DFT results

MgZnO₂ in R3̄m was studied in hybrid DFT (HSE06), where its theoretical smallest valence-to-conduction band separation at the same k-point equals 4.84 eV. Measurements on MgZnO2 (alloy, P63mc) find a band gap of 4.5 eV (film).
Cs2PbGe in I-42d was studied in r2SCANh, where its theoretical electronic band gap equals 1.31 eV.
Within DFT (r2SCAN), the (130) LaPtGe₂ surface in Immm is found to have a work function Φ of 3.58 eV.
Within r2SCAN+rVV10, ZrI₂ in R3̄m is found to have an E_f of -1.02 eV per atom. Experiment gives ZrI2 (phase not stated) a formation enthalpy of -259 kJ/mol (298 K).
NbMoO4 in P-421m was studied in r2SCAN+U, where its largest atomic magnetic moment equals 1.72 μB, its magnetisation μ0M equals 0.00 T and its lowest energy among non-FM spin configurations, referenced to FM equals -6 meV per magnetic atom.
Within r2SCAN+U, MnTi₂O₅ in Cmcm (remark: without LO-TO splitting) is found to have a top zone-centre optical mode of 758 cm-1.
MnB4 in Pnnm was studied in DFT (r2SCAN), where its magnetization M equals 0.00 μB per atom.
W₂Be₂SiC₄ in R3̄m was studied in hybrid DFT (HSE06), where its theoretical electronic band gap equals 0.00 eV.
Within DFT (r2SCAN), Ir₃Si₂ in P3̄m1 is found to have a volume per atom of 14.1 Å³/atom.
Cu3Ta2O8 in P-1 was studied in DFT (r2SCAN), where its magnetization M equals 0.00 μB per atom.
Within HSE06, on the structure from r2SCAN+U, Na₆Fe₃(PO₄)₄ in I4̄3d is found to have an electronic part of the relative permittivity (εel) of 2.43.
BaIr4Be4 in P42/n was studied in DFT (r2SCAN), where its compression modulus equals 139 GPa.
SrPb₂BiAuS₅ in Cm was studied in HSE06 with spin-orbit coupling, where its HSE06 overall share of conduction-band-edge spins along a single axis equals 90 %, its valley splitting energy at the top of the valence band with the HSE06 hybrid functional equals 68 meV and its Eg^dir − Eg (HSE06+SOC) equals 0.16 eV.
Cs2Zn3Se4 in Ibam (temperature: 900, bands: hse06, carriers: electrons, doping: 19) was studied in phonons at Γ and the response to a field (r2SCAN), where its zero-frequency dielectric constant ε(0) given to AMSET equals 9.5 and its effective POP energy equals 18 meV.
Cu₂PdO₃ in C2/c (temperature: 300) was studied in Boltzmann equation in r2SCAN+U (remark: without scattering by spins), where its average κ_lat (r2SCAN+U, 300 K) equals 55.2 W/(m K), its lowest directional κL at 300 K (r2SCAN+U, phonon BTE) equals 48.73 W/(m K) and its κL,max/κL,min at 300 K from the r²SCAN+U phonon BTE equals 1.26.
ReP in P-6m2 was studied in DFT (r2SCAN), where its E_f equals -0.15 eV per atom.
Within r2SCAN+rVV10, the (112̄0) NaSiN surface in R3m is found to have an ionization potential (IP) of 2.38 eV.
Ca₂Ge₃O₈ in R3̄m was studied in hybrid DFT (HSE06), where its theoretical smallest valence-to-conduction band separation at the same k-point equals 4.99 eV, its theoretical Eg (with SOC) equals 4.58 eV, its calculated density equals 4.67 g cm⁻³ and its signed distance to the hull of all other phases (positive above) equals 64 meV atom⁻¹.
Within r2SCAN+rVV10, SnO(SeO₃) in Pc is found to have a calculated density of 5.75 g cm⁻³ and a cohesive energy of 4.13 eV per atom.
SrBi₂O₄ in C2/m was studied in DFT (r2SCAN), where its volume per atom equals 19.0 Å³/atom.
BaCeAs₂ in R3̄m was studied in r2SCAN+rVV10, where its compression modulus equals 58 GPa.
Within r2SCAN, for the best-conducting or the mean polarisation, Ca3Ni2Ga3 in Cmcm (remark: above a zero of ε1 at 4.85 eV that is too damped to count) is found to have an energy of the first plasmon for the polarisation of highest conductivity or averaged over polarisations of 12.56 eV.
The (20-21) surface of Ta2CN in P63/mmc was studied in DFT (r2SCAN), where its surface energy per unit area equals 2.71 J m-2.
DyTaB₄ in P6/mmm was studied in DFT (r2SCAN), where its shear modulus G equals 227 GPa and its E equals 516 GPa.
Cu₅S₂Cl₃ in C2 was studied in DFT (r2SCAN), where its compression modulus equals 60 GPa.
LiAl3B8 in P6/mmm (spin-orbit: if heavy) was studied in isotropic Eliashberg theory in r2SCAN, where its superconducting critical temperature Tc (isotropic Migdal–Eliashberg, r2SCAN, with any spin–orbit coupling correction) equals 0.2 K.
Within DFT (r2SCAN), Cs3KRe2N6 in C2/m is found to have a calculated density of 5.40 g cm⁻³, a signed distance to the hull of all other phases (positive above) of 6 meV atom⁻¹ and a cohesive energy of 4.37 eV per atom.
Within DFT (r2SCAN), BaCuAuO₄ in C2/m is found to have a compression modulus of 64 GPa.
Within Boltzmann equation in r2SCAN+rVV10, AgCuSiTe₃ in Cc (temperature: 300) is found to have a lattice thermal conductivity (κxx + κyy + κzz)/3 at 300 K (r2SCAN, BTE) of 1.69 W/(m K), a lattice thermal conductivity along the least conductive direction at 300 K (BTE, r2SCAN) of 1.62 W/(m K), a lattice thermal conductivity anisotropy ratio κ_max/κ_min at 300 K (BTE, r2SCAN) of 1.12, an average relative linewidth ⟨Γ/ω⟩ at 300 K from the r2SCAN phonon Boltzmann equation of 3.04 % and a ratio of coherence conductivity κc to total lattice thermal conductivity κL at 300 K (BTE with the r2SCAN functional) of 6.32 %.
Ti₄MoAl in P3m1 was studied in DFT (r2SCAN), where its magnetization M equals 0.57 μB per atom.
FeVO₄ in C2/m was studied in r2SCAN+U, where its volume per atom equals 11.7 Å³/atom. In experiments on FeVO4 (Cmcm), the volume is 11.86 Å³/atom (diffraction).
NaLaSn₂(P₂Se₆)(P₂S₆) in P1 was studied in DFT (r2SCAN), where its volume per atom equals 25.0 Å³/atom.